KI in Fm-3m
functional: revPBE
remark: of the electrons alone, at long wavelengths
refractive index n: 1.62
refractive index anisotropy (Δn): 0.000
experimental value: refractive index = 1.6581 (at 656 nm, 298 K)

Sr5Nb4O15 in P-3c1
functional: PBE0
remark: of the electrons alone, at long wavelengths
refractive index n: 2.05
refractive index anisotropy (Δn): 0.126

α-BeO
functional: PBE0
remark: of the electrons alone, at long wavelengths
refractive index n: 1.71
refractive index anisotropy (Δn): 0.0160
experimental value: refractive index = 1.719 (hexagonal, 293 K), size of the birefringence = 0.014 (single crystal)

spinel Na2WO4
functional: r²SCAN0
remark: of the electrons alone, at long wavelengths
refractive index n: 1.62
refractive index anisotropy (Δn): 0.000
experimental value: refractive index = 1.679 (powder, at 589 nm, grain immersion)

tetragonal scheelite BiVO4 in I41/a
functional: HSEsol
remark: of the electrons alone, at long wavelengths
refractive index n: 2.45
refractive index anisotropy (Δn): 0.172
experimental value: BiVO4 (phase not stated): refractive index = 2.45 (at 670 nm, mean index)

rock-salt RbCl in Fm-3m
functional: GGA-PBEsol
remark: of the electrons alone, at long wavelengths
refractive index n: 1.55
refractive index anisotropy (Δn): 0.000
experimental value: refractive index = 1.465 (at 10000 nm)

α-NbO2, structure relaxed at the r²SCAN level
functional: r²SCAN with independent particles and r²SCAN's gap
remark: at long wavelengths
refractive index n: 3.23
refractive index anisotropy (Δn): 0.269

Bi12GeO20 in I23, structure relaxed at the r²SCAN level
functional: r²SCAN with spin-orbit coupling, by independent particles and with the shift to HSE06's gap, at 589 nm
refractive index n: 2.49
refractive index anisotropy (Δn): 0.000
experimental value: refractive index = 2.54 (single crystal, at 660 nm)

rock-salt BaSe
functional: PBE+D3
remark: of the electrons alone, at long wavelengths
refractive index n: 2.31
refractive index anisotropy (Δn): 0.000
experimental value: refractive index = 2.268 (B1, at 589 nm)

orthorhombic Bi2S3, structure relaxed with r2SCAN+rVV10
functional: r²SCAN+rVV10 with independent particles and HSE06's gap
remark: at long wavelengths
refractive index n: 3.43
refractive index anisotropy (Δn): 0.284

KClO4 in Pnma
functional: r²SCAN+D3
remark: of the electrons alone, at long wavelengths
refractive index n: 1.49
refractive index anisotropy (Δn): 0.00400
experimental value: refractive index = 1.4724 (at 589 nm, tabulated value at the sodium D line)

rutile SnO2 in P4_2/mnm, structure relaxed at the r²SCAN level
functional: r²SCAN with spin-orbit coupling, by independent particles and with the shift to HSE06's gap, at 589 nm
refractive index n: 1.98
refractive index anisotropy (Δn): 0.0737
experimental value: refractive index = 2 (mean index), size of the birefringence = 0.1 (cassiterite, single crystal, at 589 nm)